Crystal, Symmetry, Case, Method, Theoretical smallest direct gap [eV], Directionally averaged hole effective mass (harmonic mean) [m_e], experiment
monoclinic C₂₂F₁₄, P2₁/c, -1% biaxial strain in the (010) plane, HSE12, 1.312, 2.860, "C22F14 (P21/c): optical gap 1.78 eV (film, spectroscopic ellipsometry)"